First-principles data

formula	space group	system	theory	remark	result	experiment
orthorhombic Ti4FeBSi	Cmc21, orthorhombic	-	PBE	-	magnetic moment per atom 0.0 μB per atom	-
C (carbon)	-	two-dimensional crystal, in-plane uniaxial ε = -2%, ⊥ shortest lattice translation	revPBE	doubtful: the k-mesh, or the interpolation on it, may be too coarse; without LO-TO splitting	highest phonon wavenumber at q = 0 (without LO–TO splitting) 1617 cm^-1	-
trippkeite (copper(II) metaarsenite)	-	-	PBEsol	-	magnetic moment per atom 0.1 μB per atom	net moment = 0.15 μB/atom (at 1.85 K, by SQUID magnetometry, on randomly oriented crystals)
ScRuP	P-62m	+2% biaxial strain in the (0001) plane	PBE	-	volume per atom 15 Å3/atom	-
Sr2HfSnO6	I4/m	-	mBJ	-	calculated energy band gap 5.7 eV	-
monoclinic PdPtCo2O4	C2/m, monoclinic	(010) biaxial strain, ε = -1%	LDA	-	volume per atom 10 Å3/atom	-
orthorhombic MgCdZnO3	Imm2, orthorhombic	-	GW (G0W0 from PBE)	-	calculated direct band gap 1.703 eV	-
hexagonal BN (boron nitride)	P-6m2, hexagonal	[11-20] axis strained uniaxially by +0.5%	LDA	-	elastic strain energy 0.580 meV atom⁻¹; longitudinal stress in uniaxial tension (+) or compression (−) 4.410 GPa	-
Ba3SrNi2O6	Cc	-	PBE+U	-	highest spin moment of any atom 1.740 μ_B	-
TiS	P-6m2	-1% uniaxial strain along [0001]	PBEsol	without LO-TO splitting	highest phonon wavenumber at q = 0 (without LO–TO splitting) 393 cm^-1	-
tetragonal V2RuFe	P4/mmm, tetragonal	(100) biaxial strain, ε = +0.8%	PBE	-	density of states within about 0.2 eV of the Fermi energy 1.172 states/eV per atom; near-EF spin polarization 42.80 %; highest spin moment of any atom 1.408 μ_B	-
monoclinic InGa2Al3N6	Cm, monoclinic	[001] axis strained uniaxially by +0.5%	LDA	-	calculated energy band gap 2.0 eV	-
Ge4SSe3	Pm	-	GLLB-SC	-	reciprocal of the direction-averaged inverse hole effective mass 0.578 m0	-
tetragonal Ti2Rh5Co2Al5	P4mm, tetragonal	-	PBEsol	-	density of states within about 0.4 eV of the Fermi energy 0.565 states/eV per atom; near-EF spin polarization 2.44 %; highest spin moment of any atom 0.348 μ_B	-
rhombohedral NbTaC2	R-3m, rhombohedral	-	vdW-DF-cx	-	lowest zone-center optical phonon frequency (negative if imaginary) 104.8 cm^-1	-
monoclinic Y3AlN4	Cm, monoclinic	-	r2SCAN	-	me* 0.33 m0	-
tetragonal Cs2NaAuCl6	I4/mmm, tetragonal	(110) biaxial strain, ε = -1.2%	PBE+D3(BJ)	-	volume per atom 30 Å3/atom	-
tetragonal Mg3ZnS2Se2	I4/mmm, tetragonal	[100] axis strained uniaxially by +1.5%	r2SCAN	-	me* 0.27 m0	-
CaF2	Fm-3m	-1% biaxial strain in the (001) plane	PET-MAD-S 1.6+D3(BJ) (machine-learned potential)	-	elastic strain energy 1.453 meV atom⁻¹; average in-plane stress (tensile positive) -1.775 GPa	-
hexagonal VMo2C3	P-6m2, hexagonal	lattice fixed to that of TaMo2C3	PBE	-	mean nearest-neighbour distance 2.210 Å; average distance from the V site to its 6 nearest neighbors 2.206 Å	-
GeHf2O6	C222	+1.5% biaxial strain in the (100) plane	HSE06@PBE	-	calculated energy band gap 6.0 eV	-
orthorhombic GeH4 (germane)	Cmcm, orthorhombic	-	PBE	doubtful: it includes the strain energy of another functional's geometry	enthalpy of formation 0.3 eV per atom	-
orthorhombic SrPbZrTiO6	Pmm2, orthorhombic	[001] axis strained uniaxially by +3%	PBE	-	maximum first-shell Zr–neighbour separation r_max 2.422 Å; mean transverse normal strain -0.685 %	-
chalcopyrite copper gallium telluride	-	-	PBE	-	cell length a 6.094 Å; unit-cell parameter c 12.17 Å; density 5.708 g/cm^3; mean nearest-neighbour distance 2.615 Å; shortest bond length from Ga to its first coordination sphere 2.685 Å; maximum first-shell Ga–neighbour separation r_max 2.685 Å	a = 6.013, c = 11.93 Å (chalcopyrite, 298 K), density = 5.99 g/cm³ (chalcopyrite)
Sb2Se2Te	-	two-dimensional crystal, under an in-plane biaxial strain of +1.5%	SCAN	doubtful	ionisation energy 5.3 eV	-
trigonal PbHf3C3Sn	P3m1, trigonal	under an applied pressure of 6 GPa	PBEsol	-	volume per atom 18 Å3/atom	-
trigonal MnNiAsBr	P3m1, trigonal	under an applied pressure of 16 GPa	PBEsol	-	density of states within about 0.2 eV of the Fermi energy 0.602 states/eV per atom; ⟨vF⟩ 2.454 10⁵ m/s; near-EF spin polarization -11.48 %; highest spin moment of any atom 2.697 μ_B	-
trigonal AgInB2C2	P-3m1, trigonal	-	PET-OMat-S (machine-learned potential)	-	volume per atom 11 Å3/atom	-
hexagonal CaZnO2	P-6m2, hexagonal	-	PBE	-	bulk modulus K 100 GPa	-
cubic NdB6 (neodymium hexaboride)	Pm-3m, cubic	-	PBE	not the ground state	volume per atom 10 Å3/atom	volume = 10.05 Å³/atom (diffraction)
tetragonal AuInSe2	P-4m2, tetragonal	-	MACE-MPA-0+D3(BJ) (machine-learned potential)	without LO-TO splitting	highest phonon wavenumber at q = 0 (without LO–TO splitting) 185 cm^-1	-
orthorhombic tridymite (silica)	C2221, orthorhombic	-	MACE-MPA-0 (machine-learned potential)	-	volume per atom 16 Å3/atom	volume = 15.08 Å³/atom (diffraction)